NbWMn4 in P-3m1 by r2SCAN -> unit-cell parameter a 4.728 Å, c 7.758 Å, volumetric mass density 10.98 g/cm^3, average nearest-neighbor distance ⟨d_NN⟩ 2.457 Å, smallest first-neighbour distance of tungsten 2.718 Å, first-shell W bond distance (max.) 2.904 Å
Ta8Co in I4/mmm, -2% biaxial strain in the (001) plane by r2SCAN -> strain perpendicular to the (001) plane 2.200 %
Au4SnGeSb2 in P2/m by PBEsol -> mean atomic volume 21.6 Å³ per atom
BiSbO2Se in Cmmm by HSE06 -> calculated VBM–CBM gap 0.56 eV
Ca-La-Ga compound CaLaGa4 in F-43m by r2SCAN -> formation enthalpy -0.55 eV/atom
LiNbO3-type zinc tin trioxide in R3c by PET-OMat-S (machine-learned potential) -> mean atomic volume 11.8 Å³ per atom
Ce-Y-Mn-Sn compound Ce2YMn4Sn4 in Immm by PET-OMat-S (machine-learned potential) -> mean atomic volume 22.2 Å³ per atom
L10 TiRh, sheared by +4.5% between the [100] and [001] axes by PBEsol -> DOS near E_F (about ±0.2 eV) 1.196 states/eV per atom, mean Fermi velocity ⟨v_F⟩ 3.574 10⁵ m/s, strain energy 4.683 meV atom⁻¹, shear stress 2.521 GPa
TiNiSi-type TiPtGe by r2SCAN -> first-shell Ge bond distance (max.) 2.830 Å
Nb-In compound Nb5In3 in Cmmm by PET-OMAD-S (machine-learned potential) -> lowest ω_opt(Γ) (< 0 if imaginary) 105.2 cm⁻¹
CdI2-type silicon(IV) sulfide in P-3m1, sheared by +4.5% between the [0001] and [1-100] axes by rev-vdW-DF2 -> strain energy 1.123 meV atom⁻¹, shear stress 0.394 GPa
La-Pt-Zn-Sn compound La2Pt3ZnSn4 in P-4m2, (001) in-plane biaxial strain of +1.5% by PBEsol -> calculated VBM–CBM gap 0.00 eV
stibnite Sb2S3 in Pnma, -1.5% biaxial strain in the (100) plane by r²SCAN+D3(BJ) -> first-shell S bond distance (max.) 2.656 Å, strain perpendicular to the (100) plane 1.384 %
Ba2Mg2PBiO in Cm by SevenNet-0 (machine-learned potential) -> B_0 27 GPa
C3H12BN in R3m by SCAN+rVV10 (remark: doubtful) -> hole eff. mass (directional harmonic avg.) 3.151 m_e
erbium thallium sulfide ErTlS2 in R-3m by r2SCAN -> formation enthalpy -1.86 eV/atom
iron(II) chloride (FeCl2) in R-3m by rev-vdW-DF2 -> volumetric mass density 3.451 g/cm^3, average nearest-neighbor distance ⟨d_NN⟩ 2.449 Å, unit-cell parameter a 3.471 Å, c 17.54 Å, ⟨d⟩ from the Fe site to its 6 NNs 2.449 Å; vs expt.: density = 3.16 g/cm³ (lawrencite, specific gravity), a = 3.593, c = 17.58 Å (lawrencite, rhombohedral)
Zr-Co-In compound Zr3Co8In in P3m1, without spin polarization by r2SCAN -> mean atomic volume 13.3 Å³ per atom
Cu5Zn4In in P4/mmm, +1.6% uniaxial strain along [110] by PBEsol -> mean atomic volume 13.2 Å³ per atom
PbHgSe2 in C2/m by LDA -> DOS near E_F (about ±0.2 eV) 0.136 states/eV per atom
AlN in F-43m by r2SCAN -> mean atomic volume 10.4 Å³ per atom; vs expt.: AlN (P63mc): volume = 10.43 Å³/atom (diffraction)
CAl4Br6O in R3m by mBEEF -> hole eff. mass (directional harmonic avg.) 1.276 m_e
cadmium strontium oxide CdSr4O5 in C2/m by PBEsol -> formation enthalpy -2.47 eV/atom
ordered Mg0.5Zn0.5In2Se4 in R3m by r2SCAN -> mean atomic volume 25.6 Å³ per atom